First-principles data

When rock-salt baria in Fm3̄m, no. 225 is calculated with AM05, the volume is 20.9 Å³/atom.
When δ-AuSn in P63/mmc is calculated with r2SCAN meta-GGA, the volume is 23.0 Å³/atom. In the lab, it shows a volume of 22.35 Å³/atom (diffraction).
When Cs₂In₂(Te₄O₁₀)(TeO₃)₂ in P1̄, no. 2 is calculated with r2SCAN meta-GGA, the volume is 18.4 Å³/atom. In experiments on it, the volume is 17.95 Å³/atom (298 K, diffraction).
When YGa intermetallic in Cmcm, no. 63 is calculated with r2SCAN meta-GGA, the volume is 23.9 Å³/atom. Measurements on YGa (Cmcm) find a volume of 23.79 Å³/atom (diffraction).